ZrPd$_{5}$ (F$\bar{4}$3m); EAM (force field); longitudinal speed of sound in a polycrystal 4.868 km/s; transverse speed of sound in a polycrystal 2.119 km/s; elastic Debye temperature 279.6 K
Ta (Im-3m), at 2 GPa; EAM (force field); longitudinal speed of sound in a polycrystal 4.164 km/s; transverse speed of sound in a polycrystal 2.014 km/s; elastic Debye temperature 257.9 K; vs experimental value: Ta (Im-3m) at ambient pressure: longitudinal speed of sound 4159 m/s (293 K), transverse speed of sound 2.09 km/s (polycrystal); Ta (bcc, Im-3m) at ambient pressure: Debye temperature 245 K (298 K)
CdO (Fm-3m); r²SCAN; longitudinal speed of sound in a polycrystal 5.208 km/s; transverse speed of sound in a polycrystal 2.541 km/s; elastic Debye temperature 359.7 K; vs experimental value: Debye temperature 415 K (cubic)
LuYFe$_{4}$ (F$\bar{4}$3m); PET-OMat-S (machine-learned potential); longitudinal speed of sound in a polycrystal 3.824 km/s; transverse speed of sound in a polycrystal 2.245 km/s; elastic Debye temperature 297.9 K